Computed values

DFT (PBEsol) predicts that rhombohedral Ba2OS [R-3m] has a lattice constant a of 4.149 Å, a lattice constant c of 20.62 Å, a density of 5.229 g/cm³ and a mean distance to the nearest neighbour of 2.887 Å.
Experimentally, unstrained Zr2CSn (P63/mmc) has a = 3.358 Å (powder) and a density of 7.2 g/cm³ (theoretical density from lattice parameters). r2SCAN meta-GGA predicts that Zr2CSn MAX phase [P63/mmc] (-0.75% biaxial strain in the (0001) plane) has a lattice constant a of 3.354 Å, a lattice constant c of 14.72 Å, a density of 7.254 g/cm³, a mean distance to the nearest neighbour of 2.507 Å, a shortest distance from Zr to its first shell of neighbours of 2.308 Å and a longest distance from Zr to its first shell of neighbours of 2.308 Å.
DFT (PBEsol) gives hexagonal TiWC2 [P-6m2] a lattice constant a of 3.579 Å, a lattice constant c of 4.233 Å, a density of 9.044 g/cm³ and a mean distance to the nearest neighbour of 2.066 Å.
DFT (PBEsol) predicts that monoclinic ordered In0.5Ga0.5Sb [Cm] has a lattice constant a of 6.311 Å, a lattice constant b of 5.711 Å, a lattice constant c of 6.240 Å, a density of 7.214 g/cm³, a mean distance to the nearest neighbour of 2.844 Å and a β of the conventional cell of 118.8 °.
DFT (PBE) gives tetragonal FeLi2Te2 [P-4m2] (spin-polarized, FM) a lattice constant a of 4.399 Å, a lattice constant c of 6.651 Å, a density of 4.192 g/cm³ and a mean distance to the nearest neighbour of 2.724 Å.
Experimentally, unstrained CuF2 (P21/c) has a density of 4.85 g/cm³. r2SCAN+D3(BJ) gives orthorhombic CuF2 [Pbca] (uniaxially strained by +0.5% along [100]) a lattice constant a of 4.688 Å, a lattice constant b of 5.048 Å, a lattice constant c of 5.470 Å, a density of 5.211 g/cm³, a mean distance to the nearest neighbour of 1.901 Å and a shortest distance from F to its first shell of neighbours of 1.901 Å.
DFT (PBE) gives orthorhombic ordered In0.25Ga0.75P0.25As0.75 [Pmm2] (uniaxially strained by -1.5% along [010]) a lattice constant a of 4.105 Å, a lattice constant b of 8.074 Å, a lattice constant c of 5.843 Å, a density of 4.971 g/cm³, a mean distance to the nearest neighbour of 2.454 Å and a shortest distance from In to its first shell of neighbours of 2.562 Å.
DFT-LDA predicts that orthorhombic NiFe3B2 [Fmm2] ((001)-plane biaxial strain: -2%) has a lattice constant a of 4.010 Å, a lattice constant b of 6.791 Å, a lattice constant c of 7.190 Å, a density of 8.407 g/cm³, a mean distance to the nearest neighbour of 2.072 Å and a shortest distance from Fe to its first shell of neighbours of 2.071 Å.